With DFT-LDA, we obtain for Zr$_{6}$Pd$_{16}$Al$_{7}$ [Fm$\bar{3}$m] an average volume per atom of 15.4 Å^3/atom.

As measured, YCuS2 (Pnma) has a volume of 21.06 Å³/atom (diffraction). Calculations on YCuS$_{2}$ [P3m1] with r2SCAN meta-GGA yield an average volume per atom of 20.2 Å^3/atom.

As measured, AgGaS2 (I-42d) has a volume of 21.15 Å³/atom (diffraction). With r2SCAN+rVV10, we obtain for tetragonal AgGaS$_{2}$ an average volume per atom of 21.2 Å^3/atom.

Calculations on Zr$_{7}$Ni$_{4}$As$_{8}$ [Pm] with r2SCAN meta-GGA yield an average volume per atom of 18.2 Å^3/atom.

With r2SCAN+rVV10, we obtain for Li12Ag12Cu10Te3I32 [P2] an average volume per atom of 32.6 Å^3/atom.

Calculations on K4Ba10CuNb15O50 [P2/m] with r2SCAN meta-GGA yield an average volume per atom of 14.9 Å^3/atom.

With r2SCAN meta-GGA, we obtain for Hf$_{8}$Ti$_{24}$CuC$_{20}$S$_{16}$ [R3m] an average volume per atom of 13.3 Å^3/atom.

Calculations on MnSnSi$_{2}$O$_{6}$ [C2/c] with r2SCAN+U yield an average volume per atom of 12.3 Å^3/atom.

Calculations on VMo$_{7}$PdAu$_{3}$ [P4$_{2}$mc] with r2SCAN meta-GGA yield an average volume per atom of 15.7 Å^3/atom.

With r2SCANh, we obtain for IrGa$_{32}$As$_{7}$P$_{24}$ [P$\bar{4}$3m] an average volume per atom of 20.7 Å^3/atom.

Calculations on In$_{8}$Ga$_{16}$AsN$_{23}$ [Pm] with HSEsol yield an average volume per atom of 12.6 Å^3/atom.

In experiments on ZnO (P63mc), the volume is 11.80 Å³/atom (diffraction). With HSE06 hybrid DFT, we obtain for ZnO [P6$_{3}$] an average volume per atom of 12.4 Å^3/atom.